Calculated properties

TiTaRuCo in P4mm by PBE => atomic volume 15 Å³/atom
fcc cobalt, +1.5% uniaxial strain along [111] by SevenNet-l3i5 (machine-learned potential) => atomic volume 11 Å³/atom [measured: unstrained Co (Fm-3m): volume 11.17 Å³/atom (diffraction)]
orthorhombic In<sub>2</sub>AlAs<sub>2</sub>Sb in Imm2, #44, +2.4% biaxial strain in the (010) plane by PBEsol => atomic volume 29 Å³/atom
tetragonal NaAgClI in P4/mmm, #123 by PET-MAD-S 1.6 (machine-learned potential) => atomic volume 27 Å³/atom
cubic LiNiAl<sub>2</sub> in Fm-3m, #225 by WC => atomic volume 13 Å³/atom
hexagonal InGa<sub>2</sub>N<sub>3</sub> in P6<sub>3</sub>mc, #186 by PBE => atomic volume 13 Å³/atom
tetragonal PbZnTe<sub>2</sub> in I4/mcm, #140, at 1 GPa by PBEsol => atomic volume 27 Å³/atom
cubic rubidium manganese fluoride, +0.8% biaxial strain in the (001) plane by PBE => atomic volume 16 Å³/atom
tetragonal Ni<sub>2</sub>PCl in P-4m2, #115, +2% biaxial strain in the (001) plane by WC => atomic volume 15 Å³/atom
trigonal Ga<sub>4</sub>N<sub>2</sub>PAs in P3m1, #156, +0.75% uniaxial strain along [0001] by PBE => atomic volume 17 Å³/atom
orthorhombic WTi<sub>3</sub>Si<sub>4</sub> in Pmm2, #25, -1% uniaxial strain along [001] by r²SCAN => atomic volume 15 Å³/atom
Ca2HfO4 in Pbam by MACE-MPA-0 (machine-learned potential) => atomic volume 13 Å³/atom
trigonal KTlSnF<sub>6</sub> in P3m1, #156 by PBE => atomic volume 18 Å³/atom
tetragonal CsRb in P4/mmm, #123, +2% biaxial strain in the (100) plane by PW91 => atomic volume 106 Å³/atom
SnSi2GeO8 in P2 by MACE-MPA-0 (machine-learned potential) => atomic volume 9 Å³/atom
Mo2S3Se in C2/m, -0.8% biaxial strain in the (100) plane by PBE+D3(BJ) => atomic volume 18 Å³/atom